First-principles data

We ran PBEsol on CrNbN2 [Fd-3m] and found that its V/N is 9.5 Å³/atom.
We ran MACE-MPA-0 (machine-learned potential) on Bi2SSeTe [R3m] (ordering with R3m symmetry, 50% of pairs unlike) (remark: doubtful: it includes the strain energy of another functional's geometry) and found that its energy relative to the R3m ordering with 100% unlike pairs is 3.756 meV/atom.
When BaAu5 [P6/mmm] (uniaxial strain ε = +3% along [1-100]) is calculated with LDA (remark: doubtful: the k-mesh, or the interpolation on it, may be too coarse), the near-Fermi-level density of states (DOS, window half-width ≈ 0.2 eV) is 0.456 states/eV per atom.
We ran PBE on ScGaAl2N4 [P4mm] and found that its length of lattice vector a is 3.030 Å, its unit-cell edge length c is 8.428 Å, its D_calc is 4.821 g/cm^3, its avg. NN distance rNN is 2.022 Å, its shortest Ga nearest-neighbour distance is 2.051 Å and its maximum first-shell Ga–neighbour separation r_max is 2.300 Å.
We ran PET-OMAD-S (machine-learned potential) on RbRu4O8 [I4/m] (+1.2% biaxial strain parallel to (001)) and found that its strain energy is 2.215 meV/atom and its average in-plane normal stress (+ tensile, − compressive) is 2.478 GPa.
When Sc5PtSb3 [P63/mcm] (+3% biaxial strain in the (0001) plane) is calculated with PBE, the length of lattice vector a is 8.983 Å, the unit-cell edge length c is 5.852 Å, the D_calc is 6.376 g/cm^3, the avg. NN distance rNN is 2.908 Å, the shortest Sc nearest-neighbour distance is 2.764 Å and the maximum first-shell Sc–neighbour separation r_max is 3.145 Å.
When In3AlP3As [P3m1] is calculated with r2SCAN, the length of lattice vector a is 4.121 Å, the unit-cell edge length c is 13.59 Å, the D_calc is 4.479 g/cm^3, the avg. NN distance rNN is 2.497 Å, the shortest In nearest-neighbour distance is 2.541 Å and the maximum first-shell In–neighbour separation r_max is 2.631 Å.
When ThAu [Cmcm] (-1.5% biaxial strain parallel to (001)) is calculated with PBEsol, the V/N is 24.8 Å³/atom.
When BaSrZr2O6 [P4/mmm] (+2.4% biaxial strain parallel to (001)) is calculated with r2SCAN, the lattice strain Δd/d0 of the (001) planes is -1.091 %.
When InVC2 [R3m] (+1.5% biaxial strain in the (11-20) plane) is calculated with PBEsol, the V/N is 13.8 Å³/atom.
When HfSeN2S [I-4m2] is calculated with PBEsol, the heat of formation is -0.21 eV per atom.
We ran PBEsol on SnSiO4 [Cmmm] (+1% biaxial strain parallel to (001)) and found that its hole conductivity effective mass (directional harmonic mean) is 1.358 m_0, its strain energy is 2.164 meV/atom and its average in-plane normal stress (+ tensile, − compressive) is 3.880 GPa.
When EuZnAlP2 [P21/m] (uniaxial strain ε = +1.5% along [010]) is calculated with PBE, the length of lattice vector a is 6.568 Å, the lattice parameter b is 4.243 Å, the unit-cell edge length c is 7.168 Å, the D_calc is 5.092 g/cm^3, the avg. NN distance rNN is 2.528 Å and the shortest Zn nearest-neighbour distance is 2.474 Å.
In the lab, VCl3 (R-3) shows a band gap of 2.08 eV (film, 1 layer, 4.3 K, scanning tunnelling spectroscopy). We ran r2SCAN on vanadium trichloride [R-3] (+1.5% biaxial strain in (0001), no Poisson relaxation) (remark: not the ground state) and found that its calculated band gap is 0.00 eV.
When ScP2S4Br [P4/mmm] is calculated with PBEsol, the heat of formation is -0.56 eV per atom.
We ran r2SCAN+rVV10 on HfZrSnO6 [P3m1] (at 10 GPa) and found that its hole conductivity effective mass (directional harmonic mean) is 0.956 m_0.